DFT results

| Formula | Symmetry | System | Theory | Remark | Result | expt. |
|---|---|---|---|---|---|---|
| BiO₈SbY₂ | Cmmm | (010) surface, 7.2 Å thick | HSE06 hybrid DFT | - | calculated minimum direct band gap 2.410 eV | - |
| BaYIn2 | P4/mmm | - | WC | - | D(E) averaged from about 0.2 eV below to about 0.2 eV above EF 0.720 states/eV per atom; mean magnitude of the group velocity on the Fermi surface 4.207 10⁵ m/s | - |
| SrGa₂S₄ (strontium thiogallate) | Cccm | substitutional K impurity at the Sr site (K(Sr)), substitution level 1/4 | HSE06 hybrid DFT | - | calculated widest DOS gap near the Fermi level EF 3.722 eV; calculated highest occupied to lowest unoccupied eigenvalue gap 0.000 eV | undoped SrGa2S4 (orthorhombic layered, Fddd): band gap 3.93 eV (powder, UV-vis-NIR diffuse reflectance) |
| Ba₄Ca₅ | I4/mmm | neutral interstitial Ca (Caᵢ), Ca-rich environment, 27 atoms per supercell | r2SCAN meta-GGA | - | formation enthalpy 1.4 eV | - |
| La5P4As | Immm | (010) surface, 12.0 Å film | DFT (PBEsol) | - | D(E) averaged from about 0.2 eV below to about 0.2 eV above EF 0.054 states/eV per atom | - |
| wurtzite silicon carbide | - | - | DFT (PBEsol) | - | B0 224 GPa | SiC (cubic, F-43m): bulk modulus 210 GPa (293 K, polycrystal average from single-crystal data) |
| α′-Ag₃In | - | (111) surface, 9.6 Å thick | rSCAN | - | workfunction 4.5 eV | - |
| FeAsO4 | Pmn21 | - | DFT (PBEsol) | not the ground state; doubtful: the gap is so narrow that the bands may be inverted | harmonic mean of the directional hole effective masses 1.292 m_e | - |
| SnSi8C | R3m | (11-20) surface, 5.6 Å film | HISS | doubtful | calculated minimum direct band gap 0.647 eV | - |
| Bi₂Se₃ (bismuth selenide) | R3̄c | - | HSE06 hybrid DFT | - | calculated widest DOS gap near the Fermi level EF 1.080 eV; calculated highest occupied to lowest unoccupied eigenvalue gap 1.080 eV | Bi2Se3 (tetradymite, R-3m): band gap 0.27 eV (298 K) |
| Pd₂Y₃Zn | P3̄m1 | neutral Y vacancy (V(Y)) (next to 4 Pd and 4 Zn), 36-atom host supercell | GAM | - | D(E) averaged from about 0.4 eV below to about 0.4 eV above EF 0.810 states/eV per atom | - |
| Rh4Co | I4/m | neutral Co vacancy, 30-atom cell, Co-rich | r2SCAN meta-GGA | doubtful | formation enthalpy 1.6 eV | - |
| Au₃Cu₃Ga | P6₃/m | (0001) surface, 6.7 Å thick | SevenNet-0 (machine-learned potential) | - | surface formation energy 0.8 J/m² | - |
| Ag₇AlAu₃ | P3 | - | TM | - | D(E) averaged from about 0.4 eV below to about 0.4 eV above EF 0.290 states/eV per atom | - |
| Al₂Au₇Mg | I4/mmm | (110) surface, 6.4 Å thick | DFT (PBEsol) | - | surface formation energy 1.1 J/m² | - |
| AlCaMg | P6̄2m | - | WC | doubtful | D(E) averaged from about 0.2 eV below to about 0.2 eV above EF 0.574 states/eV per atom | - |
| CuSiO₃ (copper metasilicate) | Pmma | substitutional Sc impurity at the Cu site (Sc(Cu)), doped with 8.33% scandium | mBEEF | not the ground state | total spin magnetic moment of the cell 10 μB; largest atomic spin magnetic moment 0.700 μB | - |
| Cu4O3 | I41/amd | C substituting for O (site 1 of 2), 1 in 12 | r2SCAN meta-GGA | - | ΔE_sub 4.4 eV | - |
| Ba4Ag2O | P21/m | (100) surface, 14.6 Å film | DFT (PBEsol) | - | D(E) averaged from about 0.2 eV below to about 0.2 eV above EF 0.696 states/eV per atom | - |
| RuV₈ | I4/mmm | (110) surface, 6.3 Å thick | r2SCAN+SOC | - | surface formation energy 3.0 J/m² | - |
| NbMoN2 | P-31m | - | PET-MAD-S 1.6 (machine-learned potential) | - | modulus of rigidity (Hill average) 182.5 GPa; modulus of elasticity (Hill average) 453.9 GPa; ω_max(Γ) of the simulation cell 560.0 cm-1; mixing enthalpy with respect to P63/mmc MoN and P63/mmc NbN -25.01 meV/atom; isotropic Poisson ratio (VRH) 0.244; speed of sound (longitudinal, polycrystalline) 7.895 km/s | - |
| Zr5FeZn4 | P4/mmm | - | r2SCAN+rVV10 | - | D(E) averaged from about 0.2 eV below to about 0.2 eV above EF 0.403 states/eV per atom; spin polarisation in the vicinity of the Fermi level 10.61 %; largest atomic spin magnetic moment 1.758 μB | - |
| AlCaCu₂ | R3m | (112̄0) surface, 4.2 Å thick | HSE12s | - | calculated band gap 0.0 eV | - |
| scheelite lutetium niobate | I4₁/a | (001) surface, 10.7 Å thick | HSE06 hybrid DFT | - | calculated minimum direct band gap 5.342 eV | - |
| S₃Se₂TeTi₃ | P1 | - | r2SCAN+D3(BJ) | - | ρ 4.485 g/cc; mean nearest-neighbour distance 2.468 Å; unit-cell parameter a 6.061 Å; unit-cell parameter b 6.063 Å; lattice constant c 6.112 Å; average nearest-neighbor distance around S (CN = 3) 2.414 Å | - |
| BiScZr | I4/mmm | neutral interstitial Bi (Biᵢ), 30-atom supercell, referenced to the pure elements | DFT-LDA | doubtful: it includes the strain energy of another functional's geometry | formation enthalpy 1.5 eV | - |
| Ga₂Hf₅Sb | Fmmm | neutral antisite Sb on the Ga sublattice (Sb(Ga)), 32-atom host supercell | r2SCAN meta-GGA | - | D(E) averaged from about 0.4 eV below to about 0.4 eV above EF 0.845 states/eV per atom | - |
| MgMnO₆Sc₂ | R3̄ | (112̄0) surface, 7.9 Å thick | HSE06 hybrid DFT | - | ionization potential (IP) 6.9 eV | - |
| Ni₄Sb₂Y | P4₂/mnm | (001) surface, 10.0 Å thick | HSE06 hybrid DFT | - | D(E) averaged from about 0.2 eV below to about 0.2 eV above EF 0.614 states/eV per atom | - |
| ordered GaSe₀.₃₇₅S₀.₆₂₅ | P3m1 | neutral S vacancy (V(S)) (site 2 of 5), 48-atom host supercell | DFT-LDA | - | calculated widest DOS gap near the Fermi level EF 0.524 eV; calculated highest occupied to lowest unoccupied eigenvalue gap 0.524 eV | - |
| Co₂IrNi | P4/mmm | substitutional Al impurity at the Co site (Al(Co)), substitution level 1/16 | r2SCAN meta-GGA | - | ΔE_sub -1.4 eV | - |
| PbB2Se4 | I422 | - | HSE06 hybrid DFT | - | mean atomic volume 22 Å³/atom | - |